crystal, space group, case, measured, method, computed energy band gap [eV]
CuBSSe, I212121, -, -, HSE03+SOC, 2.35
Ti3MoN2, C2/m, -, -, HISS, 0.00
CoNi, R-3m, -, -, HSE, 0.00
Pb4SnSTe4, Cm, "(010) surface plane, t_film = 9.1 Å", -, HSE03, 1.15
TiCo2Al5, I4/mmm, -, -, HSE, 0.00
Na4In4AsP3, P1, -, -, r2SCAN+D3(BJ), 0.75
Ga4Se3S, Cm, -, -, HSE06+D3(BJ), 1.78
LiAlP2S6, C2/c, "sheet, 2 layers", -, HSE06+D3, 3.86
stannite Cu2CdGeS4, -, -, "Cu2CdGeS4 (orthorhombic wurtzite-like, Pmn21): band gap = 2.05 eV (quoted from earlier experiment)", SG4, 0.42
Hf3S5Se, Cm, -, "Hf3S5Se (alloy, P-3m1): band gap = 1.73 eV (300 K, optical absorption edge)", B1WC, 1.72
YGaI4, C2/m, "two-dimensional crystal, 1 ML", -, TASK, 2.40
Sc2RhGeSi, C2/m, -, -, vdW-DF3-opt1, 0.00
ScHf2Rh4Zn, R-3m, -, -, HSE12s, 0.00
SrLaScSnO6, R3, -, -, PBE0, 6.86
Ge4SSe3, P21/m, "two-dimensional crystal, 1 ML", "GeS0.25Se0.75 (alloy, Pnma): band gap = 1.27 eV (nanostructure, diffuse reflectance)", HSE, 1.81
SnTe2, Pa-3, -, -, r²SCAN, 0.00
Hf2Zr3Se4Te6, Cm, "two-dimensional crystal, 1 ML", -, vdW-DF3-opt2, 0.00
BaMgAu2Zn, I-4m2, -, -, HISS, 0.00
TaNb4Mn5, P4/mmm, "(101) surface plane, t_film = 11.9 Å", -, vdW-DF3-opt1, 0.00
Sr2OTe, Cmcm, "(110) surface, 12.2 Å film", -, LDA, 1.57
Ba4GeBr4, C2/m, -, -, HSE, 0.91
Ti4C2PSe, P-6m2, "(11-20) surface, 8.0 Å film", -, HSE, 0.00
Ba3WO6, C2/m, -, -, HSE12, 4.51
Fe4CoGa2, R-3m, -, -, HSE, 0.00